Calculations on VMnP (space group Pnma) with r2SCAN yield a largest atomic moment of 2.21 μB, a magnetisation of 0.00 T, a size of the spin polarisation at Fermi level of 0.00 % and a lead of parallel spins over the best other order of -71 meV per magnetic atom. Calculations on Ta3Co4Be7Si (space group Fm-3m) with r2SCAN (remark: the magnetic order is undecided) yield a largest atomic moment of 0.40 μB, a magnetisation of 0.00 T, a size of the spin polarisation at Fermi level of 0.00 % and a lead of parallel spins over the best other order of -1 meV per magnetic atom. Calculations on B11Ti6Tl (space group Pmmn) with r2SCAN (remark: the magnetic order is undecided) yield a largest atomic moment of 0.19 μB, a magnetisation of 0.01 T, a size of the spin polarisation at Fermi level of 10 % and a lead of parallel spins over the best other order of 0.0 meV per magnetic atom. Calculations on CuMg11Ni12O24 (space group Cm) with r²SCAN+U yield a largest atomic moment of 1.69 μB, a magnetisation of 0.00 T and a lead of parallel spins over the best other order of -95 meV per magnetic atom. With r²SCAN+rVV10, we obtain for Bi23MoAs8Se24 (space group Cm) (remark: the magnetic order is undecided) a largest atomic moment of 2.07 μB, a magnetisation of 0.02 T and a lead of parallel spins over the best other order of 0.0 meV per magnetic atom. With r2SCAN, we obtain for Fe6Ga5 (space group C2/m) a largest atomic moment of 2.74 μB, a magnetisation of 1.20 T, a size of the spin polarisation at Fermi level of 42 % and a lead of parallel spins over the best other order of 83 meV per magnetic atom. Calculations on Cr3Sn4Sb3O20 (space group Cmm2) with r2SCAN yield a largest atomic moment of 2.43 μB, a magnetisation of 0.00 T and a lead of parallel spins over the best other order of -2 meV per magnetic atom. Calculations on Bi2CuO6 (space group I4/m) with r2SCAN (remark: the magnetic order is undecided) yield a largest atomic moment of 0.70 μB, a magnetisation of 0.00 T and a lead of parallel spins over the best other order of -1 meV per magnetic atom. Calculations on AlBr6InNi (space group P21/m) with r2SCAN (remark: the magnetic order is undecided) yield a largest atomic moment of 1.57 μB, a magnetisation of 0.07 T and a lead of parallel spins over the best other order of -3 meV per magnetic atom. With r²SCAN+rVV10, we obtain for NiPS3 (space group C2/m) a largest atomic moment of 1.39 μB, a magnetisation of 0.00 T and a lead of parallel spins over the best other order of -56 meV per magnetic atom. Experiment gives it an ordered moment of 1.05 μB (monoclinic layered honeycomb, for Ni, quoted from earlier experiment). Calculations on Ni16VSi7O32 (space group P-43m) with r²SCAN+U (remark: the magnetic order is undecided) yield a largest atomic moment of 1.70 μB, a magnetisation of 0.02 T and a lead of parallel spins over the best other order of -10.4 meV per magnetic atom. With r2SCAN, we obtain for HfZn (space group R-3m) a largest atomic moment of 0.61 μB, a magnetisation of 0.05 T, a size of the spin polarisation at Fermi level of 3 % and a lead of parallel spins over the best other order of 35 meV per magnetic atom. Calculations on MgO2V (space group P4/m) with HSE06 yield a largest atomic moment of 2.19 μB, a magnetisation of 0.00 T and a lead of parallel spins over the best other order of -250 meV per magnetic atom. Calculations on Fe5H9O49PbS12 (space group P1) with r²SCAN+U+rVV10 (remark: the magnetic order is undecided) yield a largest atomic moment of 4.05 μB. With r2SCAN, we obtain for O6Ti3V (space group Cc) a largest atomic moment of 1.93 μB, a magnetisation of 0.00 T and a lead of parallel spins over the best other order of -3 meV per magnetic atom. Calculations on Fe2Pt (space group Cmmm) with r2SCAN yield a largest atomic moment of 3.17 μB, a magnetisation of 1.86 T, a size of the spin polarisation at Fermi level of 57 % and a lead of parallel spins over the best other order of 98 meV per magnetic atom. Calculations on La47NNi15Sc (space group Cm) with r2SCAN (remark: the magnetic order is undecided) yield a largest atomic moment of 0.07 μB, a magnetisation of 0.01 T and a size of the spin polarisation at Fermi level of 3 %. With r²SCAN+U, we obtain for O25Ti4W6 (space group Cmmm) (remark: the magnetic order is undecided) a largest atomic moment of 0.13 μB, a magnetisation of 0.01 T and a size of the spin polarisation at Fermi level of 3 %. With r²SCAN+U, we obtain for Cu2LiNd5O42S6TaTe6 (space group P1) (remark: 4f moments left out; the magnetic order is undecided) a largest atomic moment of 0.72 μB, a magnetisation of 0.01 T and a lead of parallel spins over the best other order of 0.0 meV per magnetic atom. With r2SCAN, we obtain for Rb2NaGdH6 (space group Fm-3m) (remark: the magnetic order is undecided) a largest atomic moment of 6.84 μB, a magnetisation of 0.00 T and a lead of parallel spins over the best other order of -0.4 meV per magnetic atom. Calculations on Ac2FeGaO6 (space group C2/m) with HSE06 yield a largest atomic moment of 4.02 μB, a magnetisation of 0.00 T and a lead of parallel spins over the best other order of -24 meV per magnetic atom. With r2SCAN, we obtain for Ge2La3Si (space group Cmcm) a largest atomic moment of 0.15 μB, a magnetisation of 0.00 T, a size of the spin polarisation at Fermi level of 0.00 % and a lead of parallel spins over the best other order of -11 meV per magnetic atom. Calculations on S24V13 (space group R-3) with r2SCAN yield a largest atomic moment of 1.84 μB, a magnetisation of 0.30 T and a lead of parallel spins over the best other order of 13 meV per magnetic atom. Calculations on BaFe10Ge5 (space group P4/m) with r2SCAN yield a largest atomic moment of 2.78 μB, a magnetisation of 1.24 T, a size of the spin polarisation at Fermi level of 22 % and a lead of parallel spins over the best other order of 87 meV per magnetic atom. Calculations on Mg3Mo2F12 (space group P-421m) with r2SCAN yield a largest atomic moment of 1.67 μB, a magnetisation of 0.00 T and a lead of parallel spins over the best other order of -11 meV per magnetic atom. With r2SCAN, we obtain for Al2Fe3Mn (space group Cmmm) a largest atomic moment of 3.11 μB, a magnetisation of 1.57 T, a size of the spin polarisation at Fermi level of 18 % and a lead of parallel spins over the best other order of 19 meV per magnetic atom. Calculations on B2CTiV (space group R-3m) with r2SCAN (remark: the magnetic order is undecided) yield a largest atomic moment of 0.18 μB, a magnetisation of 0.00 T, a size of the spin polarisation at Fermi level of 0.00 % and a lead of parallel spins over the best other order of -1 meV per magnetic atom. With r2SCAN, we obtain for Hf4MoN5 (space group I4/m) (remark: the magnetic order is undecided) a largest atomic moment of 0.33 μB, a magnetisation of 0.04 T, a size of the spin polarisation at Fermi level of 25 % and a lead of parallel spins over the best other order of 0.0 meV per magnetic atom. With r2SCAN, we obtain for LiGdMgN2 (space group P2/m) (remark: the magnetic order is undecided) a largest atomic moment of 6.91 μB, a magnetisation of 1.31 T and a lead of parallel spins over the best other order of 0.0 meV per magnetic atom. Calculations on Ba15BiCu8W8O48 (space group P1) with r²SCAN+U (remark: the magnetic order is undecided) yield a largest atomic moment of 0.69 μB, a magnetisation of 0.08 T, a size of the spin polarisation at Fermi level of 100 % and a lead of parallel spins over the best other order of 0.0 meV per magnetic atom. With r²SCAN+rVV10, we obtain for CuO3Si (space group Pmma) a largest atomic moment of 0.71 μB, a magnetisation of 0.00 T and a lead of parallel spins over the best other order of -3 meV per magnetic atom. With r2SCAN, we obtain for Be8Cu7Ni2Sn (space group P4/nmm) (remark: the magnetic order is undecided) a largest atomic moment of 0.24 μB, a magnetisation of 0.00 T, a size of the spin polarisation at Fermi level of 0.00 % and a lead of parallel spins over the best other order of -1 meV per magnetic atom.